[GGA-PBEsol] BaPbTi2O6 [Amm2], at 10 GPa: average volume per atom = 11.7 A^3/atom
[DFT-LDA] güggenite (MgCu2O3): average volume per atom = 9.3 A^3/atom [observed: volume 9.94 Å³/atom (diffraction)]
[MACE-MPA-0 (machine-learned potential)] Y4LaIn3O12 [P-1]: average volume per atom = 14.2 A^3/atom
[GFN1-xTB (tight binding)] rhombohedral Bi3Se4 (bismuth selenide) [R-3m], pressurized to 0.5 GPa (remark: doubtful: it relaxed to a cell whose proportions differ from the given one's by over 8%): average volume per atom = 25.6 A^3/atom [observed: Bi3Se4 (R-3m) at ambient pressure: volume 29.67 Å³/atom (diffraction)]
[PET-OMat-S (machine-learned potential)] CdBeZn2S4 [I-42m]: average volume per atom = 19.8 A^3/atom
[HSE] triclinic Na2Ba2UO2S4 [P-1], uniaxially strained by +1.2% along [001]: average volume per atom = 23.6 A^3/atom [observed: unstrained Na2Ba2UO2S4 (P-1): volume 22.92 Å³/atom (100 K, diffraction)]
[MACE-MPA-0 (machine-learned potential)] cubic MoInF6 (molybdenum indium fluoride) [Fm-3m]: average volume per atom = 18.3 A^3/atom
[r2SCAN+SOC] cubic Sc3GeN [Pm-3m], pressurized to 3 GPa: average volume per atom = 16.1 A^3/atom
[MACE-MPA-0 (machine-learned potential)] hexagonal Mn3Sn intermetallic [P6_3/mmc]: average volume per atom = 13.9 A^3/atom
[DFT-LDA] tetragonal CdHgSe2 (cadmium mercury selenide) [P4/mmm]: average volume per atom = 21.8 A^3/atom
[GGA-PBEsol] tetragonal LiBSe2 [I-42d]: average volume per atom = 17.5 A^3/atom
[DFT-LDA] NiAs-type AlAs: average volume per atom = 17.8 A^3/atom [observed: AlAs (F-43m): volume 22.67 Å³/atom (diffraction)]
[r²SCAN] trigonal Sn9Si2C [P3m1], uniaxially strained by -2.4% along [1-100]: average volume per atom = 28.8 A^3/atom
[rev-vdW-DF2] trigonal Hf2Sn3S6Se4 [P3m1], pressurized to 1 GPa: average volume per atom = 23.1 A^3/atom
[r2SCAN+D3(BJ)] tetragonal NdOI [P4/nmm]: average volume per atom = 25.1 A^3/atom
[r²SCAN] rhombohedral Cd2Hg3S5 (cadmium mercury sulfide) [R3m]: average volume per atom = 25.9 A^3/atom
[SevenNet-l3i5 (machine-learned potential)] tetragonal CuZnO2 (copper zinc oxide) [I4_1/amd]: average volume per atom = 9.8 A^3/atom
[MACE-MPA-0 (machine-learned potential)] monoclinic Ag6Si2O7 [C2/m]: average volume per atom = 15.0 A^3/atom [observed: volume 14.11 Å³/atom (diffraction)]
[GGA-PBEsol] orthorhombic Ta3Rh5 intermetallic [Cmmm], -1.2% (010) biaxial strain: average volume per atom = 14.9 A^3/atom
[r2SCAN+rVV10] Sn2Si5C4Ge3 [R3m], at 1 GPa: average volume per atom = 16.2 A^3/atom
[GGA-PBEsol] CsKIn2F6 [R3], +2.4% biaxial strain in the (10-10) plane: average volume per atom = 19.5 A^3/atom
[GAM] rhombohedral BiNiO3 (bismuth nickel oxide) [R3c], uniaxially strained by +2% along [0001]: average volume per atom = 12.5 A^3/atom
[r²SCAN] tetragonal Mn2CrGa3 intermetallic [P4/mmm] (remark: not the ground state): average volume per atom = 14.4 A^3/atom
[GGA-PBEsol] tetragonal TaV2Ge2 (tantalum vanadium germanide) [P4/mbm], uniaxially strained by +2% along [100]: average volume per atom = 14.6 A^3/atom
[r2SCAN+D3(BJ)] tetragonal CuO2 (copper oxide) [P4_2/mnm]: average volume per atom = 9.3 A^3/atom [observed: CuO2 (Fmmm): volume 18.93 Å³/atom (diffraction)]
[non-SCC DFTB (tight binding)] triclinic SiO2 [P1], uniaxially strained by +2% along [100]: average volume per atom = 16.4 A^3/atom [observed: unstrained SiO2 (P1): volume 14.74 Å³/atom (diffraction)]
[EAM (force field)] monoclinic FePd8Cu2 intermetallic [C2/m], +2% (001) biaxial strain: average volume per atom = 14.3 A^3/atom
[GGA-PBEsol] rhombohedral Ga3AlN3P [R3m], -1.5% (0001) biaxial strain: average volume per atom = 12.8 A^3/atom
[r²SCAN] Nb3Sb [Pm-3n], +1% uniaxial strain along [001]: average volume per atom = 18.5 A^3/atom [observed: unstrained Nb3Sb (Pm-3n): volume 18.19 Å³/atom (diffraction)]
[rVV10] orthorhombic CS2 [Cmce]: average volume per atom = 24.8 A^3/atom
[GGA-PBEsol] monoclinic Fe6Al2GaB6 (iron aluminum gallium boride) [C2/m]: average volume per atom = 8.9 A^3/atom
[rVV10] triclinic C6H10Cl4N4Pt [P-1], pressurized to 1.5 GPa: average volume per atom = 11.5 A^3/atom [observed: C6H10Cl4N4Pt (P-1) at ambient pressure: volume 12.15 Å³/atom (293 K, diffraction)]